Calculated properties

| formula | symmetry | case | theory | coherence (tunnelling) conductivity normalised to total κ$_{L}$ at 300 K (BTE, MLIP force constants) [%] | Γ$_{4ph}$/Γ$_{total}$ of heat-carrying modes (300 K, BTE, ML potential) [%] | thermal-conductivity-weighted median phonon mean free path at 300 K from the BTE with a machine-learning interatomic potential [nm] | phonon thermal conductivity along a at 300 K from the BTE with MLIP force constants [W m-1 K-1] | κ$_{lat}$ along the b axis at 300 K from the phonon Boltzmann equation with a machine-learned potential [W m-1 K-1] | c-axis lattice thermal conductivity at 300 K from the Boltzmann transport equation with a machine-learned potential [W m-1 K-1] | measured |
|---|---|---|---|---|---|---|---|---|---|---|
| AlLiK$_{4}$O$_{4}$ | Pbca, orthorhombic | temperature: 300 | Boltzmann equation in PET-MAD, on a structure that the potential relaxed and DFT didn't | 63.00 | 13.0 | 6.4 | 0.75 | 0.81 | 0.99 | - |
| Mg2PtTiO6 | R3 | temperature: 300 | Boltzmann equation in PET-MAD, on a structure that the potential relaxed and DFT didn't | 3.56 | 4.6 | 46.5 | 9.87 | 9.87 | 8.91 | - |
| CuGaTeSe | Cc | temperature: 300 | Boltzmann equation in PET-MAD, on a structure that the potential relaxed and DFT didn't | 1.25 | 13.3 | 126.9 | 7.22 | 7.18 | 7.70 | - |
| MoPbO$_{4}$ | P2$_{1}$/c, monoclinic | temperature: 300 | Boltzmann equation in PET-MAD, on a structure that the potential relaxed and DFT didn't | 30.50 | 12.3 | 5.6 | 0.61 | 1.26 | 1.07 | MoPbO4 (I41/a): thermal conductivity 1.5 W/(m K) (same along a and c), thermal conductivity 1.5 W/(m K) (along c) |
| PdGe2O6 | P-31m | temperature: 300 | Boltzmann equation in PET-MAD, on a structure that the potential relaxed and DFT didn't | 1.13 | 2.0 | 82.6 | 32.84 | 32.84 | 34.02 | - |
| AuCuNa$_{2}$O$_{4}$ | P2/m, monoclinic | temperature: 300 | Boltzmann equation in PET-MAD, on a structure that the potential relaxed and DFT didn't | 3.13 | 10.4 | 16.2 | 2.61 | 24.89 | 4.68 | - |
| Al$_{2}$AuNaSe$_{4}$ | I4$_{1}$/acd, tetragonal | temperature: 300 | Boltzmann equation in PET-MAD, on a structure that the potential relaxed and DFT didn't | 37.87 | 11.3 | 27.2 | 0.52 | 0.52 | 0.54 | - |
| ZnSe | F$\bar{4}$3m, cubic | temperature: 300, grain: 20 | Boltzmann equation in PET-MAD, on a structure that the potential relaxed and DFT didn't | 0.96 | 15.8 | 139.7 | 21.61 | 21.61 | 21.61 | thermal conductivity 0.2 W/(cm K), or 20 W/(m K) (300 K, n-type, approximate), thermal conductivity 19 W/(m K) (300 K) |
| Sn$_{2}$La$_{2}$O$_{7}$ | Fd$\bar{3}$m, cubic | temperature: 300 | Boltzmann equation in PET-MAD, on a structure that the potential relaxed and DFT didn't | 7.68 | 8.5 | 55.9 | 5.99 | 5.99 | 5.99 | - |
| Sn3GeSi4 | P-43m | temperature: 300 | Boltzmann equation in PET-MAD, on a structure that the potential relaxed and DFT didn't | 0.40 | 15.9 | 754.0 | 48.46 | 48.46 | 48.46 | - |
| BiPtRh$_{3}$Y$_{4}$Te$_{3}$ | R3m, rhombohedral | temperature: 300 | Boltzmann equation in PET-MAD, on a structure that the potential relaxed and DFT didn't | 9.61 | 7.8 | 23.9 | 1.59 | 1.59 | 1.91 | - |
| GaGe$_{2}$Si$_{4}$As | Pmm2, orthorhombic | temperature: 300 | Boltzmann equation in PET-MAD, on a structure that the potential relaxed and DFT didn't | 0.13 | 8.3 | 390.3 | 57.14 | 55.39 | 37.17 | - |
| V$_{2}$CaO$_{5}$ | Pmmn, orthorhombic | temperature: 300 | Boltzmann equation in PET-MAD, on a structure that the potential relaxed and DFT didn't | 6.53 | 6.9 | 13.2 | 4.78 | 6.85 | 3.77 | - |
| LaBe2SbO6 | R-3 | temperature: 300, grain: 20 | Boltzmann equation in PET-MAD, on a structure that the potential relaxed and DFT didn't | 3.43 | 5.3 | 44.6 | 8.07 | 8.07 | 6.63 | - |
| W$_{2}$Y$_{2}$O$_{9}$ | P2$_{1}$/c, monoclinic | temperature: 300 | Boltzmann equation in PET-MAD, on a structure that the potential relaxed and DFT didn't | 19.00 | 2.0 | 24.8 | 4.42 | 2.08 | 3.20 | - |
| Ni$_{3}$RbO$_{6}$ | C2/m, monoclinic | temperature: 300 | Boltzmann equation in PET-OMat, on a structure that the potential relaxed and DFT didn't | 6.06 | 5.7 | 9.1 | 7.95 | 9.42 | 1.45 | - |